Calculations on a (001) film of AgCl (around 11 angstroms thick, outermost silver swapped out for sodium) with HSE06 yield a computed energy gap of 3.27 eV.

Calculations on NbWHfTiO8 in Pm with PBE yield a computed energy gap of 0.00 eV.

With LDA, we obtain for the (100) surface of orthorhombic GeSi5 in Imm2 (7.8 Å film with H-terminated surfaces) a computed energy gap of 1.08 eV.

Calculations on chalcopyrite AgGaTe2 with PBEsol yield a computed energy gap of 0.27 eV. In experiments on it, the band gap is 1.32 eV (chalcopyrite, 298 K, direct).

With HSE06@PBE, we obtain for the (001) surface of beta-ZnP2 in P21/c (film thickness 11.2 Å) a computed energy gap of 0.86 eV. Experimentally, bulk ZnP2 (beta, monoclinic, P21/c) has a band gap of 1.6 eV (exciton optical spectroscopy).

Calculations on the (100) surface of HfO2 in P42/nmc (3.6 Å film) with PBEsol yield a computed energy gap of 3.99 eV. In experiments on bulk HfO2 (monoclinic, P21/c), the band gap is 5.8 eV.

Calculations on monoclinic MgPt2Al in P21 with r²SCAN+rVV10 yield a computed energy gap of 0.00 eV.

With HSE06, we obtain for the (10-10) surface of trigonal In5GaN6 in P31m (film thickness 5.2 Å) a computed energy gap of 1.16 eV.

Calculations on a sheet of rhombohedral GeSb2Se2Te2 in R3m (1L) with HSE06 yield a computed energy gap of 0.30 eV.

With HSE06@PBE, we obtain for the (11-20) surface of 2H-GaSb (film thickness 10.8 Å) a computed energy gap of 1.30 eV. Measurements on GaSb (P63mc) find a band gap of 0.84 eV (nanostructure, monochromated valence EELS onset).

With HSE06, we obtain for the (100) surface of InBAlAs3 in Imm2 (7.6 Å film) (remark: doubtful: the step to a band edge, which was taken from another method's bands, may not hold here) a computed energy gap of 0.35 eV.

With r²SCAN+rVV10, we obtain for a sheet of rhombohedral PbAs2Se2Te2 in R-3m (2-layer-thick film) a computed energy gap of 0.59 eV.